tetragonal NiAl$_{4}$ (space group I4/mmm), (1 1 0) slab, 3.9 Å slab
functional: HISS
theoretical band gap: 0.00 eV

orthorhombic Ag$_{3}$TeSe$_{4}$ (space group Pmn2$_{1}$), (1 1 0) slab, 11.0 Å slab
functional: r2SCAN+SOC
theoretical band gap: 0.30 eV

rhombohedral TaSe$_{2}$ (space group R-3m), freestanding sheet, N = 2 layers
functional: HSEsol
theoretical band gap: 0.00 eV
expt.: bulk TaSe2 (phase not stated): band gap = 0 eV (a metal, no gap)

tetragonal ScPt$_{2}$Zn (space group I-4m2)
functional: r2SCAN+rVV10
theoretical band gap: 0.00 eV

monoclinic LaZrTe$_{3}$ (space group C2/m), (1 1 0) slab, 7.8 Å slab
functional: HSE12s
theoretical band gap: 0.34 eV

cubic LiTaCoGa (space group F-43m)
functional: HISS
theoretical band gap: 1.73 eV

Ba3Se2Po (space group P-3m1), (10-10) surface, 12.3 Å film
functional: DFT (PBEsol)
theoretical band gap: 1.11 eV

monoclinic Sc$_{2}$Pd$_{2}$Pt$_{2}$Zn$_{3}$ (space group Cm)
functional: rSCAN
theoretical band gap: 0.00 eV

K3CrH6 (space group Fm-3m), (110) surface, 5.9 Å film
functional: BLYP
theoretical band gap: 2.25 eV

trigonal AgAuCuSn (space group P3m1), (11-20) slab, 6.3 Å slab
functional: r2SCAN+D3(BJ)
theoretical band gap: 0.00 eV

monoclinic Tl$_{3}$SeF (space group P2$_{1}$/m), (0 1 0) slab, 8.4 Å slab
functional: HSE06 hybrid DFT
theoretical band gap: 2.26 eV

orthorhombic Zr$_{2}$Co$_{2}$Sn (space group Cmmm)
functional: HSE06 hybrid DFT
theoretical band gap: 0.00 eV

monoclinic Hf$_{2}$VTe$_{6}$ (space group C2/m), freestanding sheet, N = 2 layers
functional: HSE06+D3(BJ)
theoretical band gap: 0.00 eV

tetragonal CsSn$_{2}$Br$_{5}$ (space group I4/mcm)
functional: N12-SX
theoretical band gap: 3.28 eV
expt.: band gap = 3.3 eV (powder, diffuse reflectance)

monoclinic InGa$_{5}$Te$_{3}$Se$_{3}$ (space group Cm)
functional: HISS
theoretical band gap: 2.03 eV

orthorhombic ordered Hf$_{1.5}$Zr$_{0.5}$Au$_{2}$In (space group Amm2)
functional: r2SCAN meta-GGA
theoretical band gap: 0.00 eV